Calculated properties

CsCl-type AuY
functional: DFT-PBE
cell volume per atom: 23.4 Å3/atom
expt.: volume 22.54 Å³/atom (diffraction)

PbTiS3 in P4mm
functional: DFT (LDA)
remark: doubtful: it relaxed to a cell whose proportions differ from the given one's by over 8%
formation enthalpy: -1.14 eV atom⁻¹

CdScGe in P6$_{3}$mc, hexagonal
functional: SCAN
D(E) averaged from about 0.2 eV below to about 0.2 eV above E$_{F}$: 0.417 states/eV per atom

half-Heusler SnNiTi
functional: DFT-PBE
cell volume per atom: 17.6 Å3/atom
expt.: volume 17.47 Å³/atom (diffraction)

CsO$_{3}$Br in R3m, rhombohedral
functional: LAK
formation enthalpy: -0.83 eV atom⁻¹
expt.: formation enthalpy -374.5 kJ/mol (single crystal, 298 K)

GaScCu$_{2}$O$_{4}$ in R$\bar{3}$m, rhombohedral, 1/1 superlattice
functional: MACE-MPA-0 (machine-learned potential)
shear modulus (VRH average): 45.50 GPa
E$_{VRH}$: 122.3 GPa
C$_{11}$: 185.2 GPa
C$_{12}$: 77.15 GPa
C$_{13}$: 90.42 GPa
C$_{33}$: 341.4 GPa

NbVCB in P3m1, trigonal
functional: PET-MAD-S 1.6 (machine-learned potential)
remark: without LO-TO splitting
highest phonon wavenumber at q = 0 (without LO–TO splitting): 691 cm-1

KO$_{3}$Br in R3m, rhombohedral, under biaxial strain of +3.6% in the (0001) plane, other dimensions fixed
functional: PET-OMat-S (machine-learned potential)
remark: doubtful: it relaxed to a cell whose proportions differ from the given one's by over 8%
strain energy: 5.919 meV/atom
half-trace of the in-plane stress tensor (compression negative): 1.230 GPa

TlSbTe$_{2}$ in R$\bar{3}$m, rhombohedral
functional: rSCAN
formation enthalpy: -0.25 eV atom⁻¹

C in Fd-3m, -0.8% biaxial strain in the (001) plane
functional: DFT-PBEsol
remark: without LO-TO splitting
highest phonon wavenumber at q = 0 (without LO–TO splitting): 1331 cm-1
expt.: unstrained C (diamond, Fd-3m): highest zone-centre phonon 1332 cm⁻¹ (single crystal, Raman)

antifluorite Li$_{2}$S in Fm$\bar{3}$m, cubic, uniaxial [111] strain of -2%
functional: DFT-PBE
cell volume per atom: 15.3 Å3/atom
expt.: unstrained Li2S (Fm-3m): volume 15.62 Å³/atom (diffraction)

L12-ordered CuPt$_{3}$
functional: PET-OMat-S (machine-learned potential)
cell volume per atom: 14.7 Å3/atom